{"compound": "MgY2In", "space_group": "Immm", "method": "HSE06", "calculated energy gap [eV]": 0.0}
{"compound": "ordered Mg0.5Zn0.5O", "space_group": "R-3m, No. 166", "system": "+0.8% [0001] uniaxial strain", "expt.": "Mg0.5Zn0.5O (alloy): band gap = 4.5 eV (film, metastable solid solution)", "method": "LAK", "calculated energy gap [eV]": 3.2}
{"compound": "magnesium titanium oxide Mg6TiO8", "space_group": "Fm-3m, No. 225", "method": "HSE06", "calculated energy gap [eV]": 5.5}
{"compound": "chalcopyrite MgSiP2", "space_group": "I-42d", "system": "+2% uniaxial strain along [100]", "expt.": "unstrained MgSiP2 (chalcopyrite, I-42d): band gap = 2.34 eV (UV-vis-NIR transmittance)", "method": "GLLB-SC", "calculated energy gap [eV]": 2.4}
{"compound": "Ca3Cd2Cu2As4", "space_group": "P-3m1", "method": "SCAN", "calculated energy gap [eV]": 0.5}
{"compound": "intermetallic Pt5Al3", "space_group": "Cmmm, No. 65", "method": "rMS-RPBEl", "calculated energy gap [eV]": 0.0}
{"compound": "Mg1 Se1 Te1 Zn1", "space_group": "I212121, No. 24", "system": "at 8 gigapascals", "method": "LDA", "calculated energy gap [eV]": 1.6}
{"compound": "laurite (RuS2)", "system": "at 9 gigapascals", "expt.": "RuS2 (Pa-3) at ambient pressure: band gap = 1.3 eV (indirect)", "method": "PBE0", "calculated energy gap [eV]": 2.5}
{"compound": "Hg1 Se1 Te1 Zn1", "space_group": "P3m1, No. 156", "system": "+3% equibiaxial strain in (001), other strain components zero", "method": "B1WC", "calculated energy gap [eV]": 0.4}
{"compound": "zinc-blende BeSe", "space_group": "F-43m", "expt.": "band gap = 4.0 eV", "method": "DD-r²SCANH", "calculated energy gap [eV]": 4.0}
{"compound": "F4 Si1", "space_group": "I-43m, No. 217", "system": "at 6 gigapascals", "method": "DD-r²SCANH", "calculated energy gap [eV]": 15.1}
{"compound": "CuC2NH2I", "space_group": "P-1", "method": "HSE06+D3", "calculated energy gap [eV]": 1.9}
{"compound": "CdHg3ZnS5", "space_group": "R3m", "method": "HSE12s+SOC", "calculated energy gap [eV]": 1.0}
{"compound": "ordered Mg0.5Hg0.5O", "space_group": "R-3m, No. 166", "system": "+2% [1-100] uniaxial strain", "method": "DD-RSH-CAM", "calculated energy gap [eV]": 4.2}
{"compound": "Ca2SrO3", "space_group": "P-3m1", "method": "PBEsol", "calculated energy gap [eV]": 3.3}
{"compound": "strontium lead hafnium oxide SrPbHf2O6", "space_group": "Imm2, No. 44", "method": "DD-r²SCANH", "calculated energy gap [eV]": 5.2}